Simulation summary

Within DFT (r2SCAN), orthorhombic Ca2MgZn (Cmcm) is found to have an E_form of -0.17 eV atom⁻¹. Within DFT (r2SCAN), rhombohedral Li5InSn (R3m) is found to have an E_form of -0.40 eV atom⁻¹. HfPd (Pm-3m) was studied in DFT (r2SCAN), where its E_form equals -0.60 eV atom⁻¹. In experiments on HfPd (Cmcm), the formation enthalpy is -134.8 kJ/mol (high-temperature mixing calorimetry at 1400 K). Within DFT (r2SCAN), MnFeGa (P4/mmm) is found to have an E_form of -0.14 eV atom⁻¹. monoclinic Mg16HfGe8Si7N32 (Cm) was studied in r2SCANh, where its E_form equals -1.01 eV atom⁻¹. Within DFT (r2SCAN), tetragonal CrPt2 (P4/mmm) is found to have an E_form of -0.40 eV atom⁻¹. Within DFT (LDA), monoclinic La2Ir2Si (C2/c) is found to have an E_form of -0.84 eV atom⁻¹. Within HSEsol, In3GaAl8Sb12 (P1) is found to have an E_form of -0.24 eV atom⁻¹.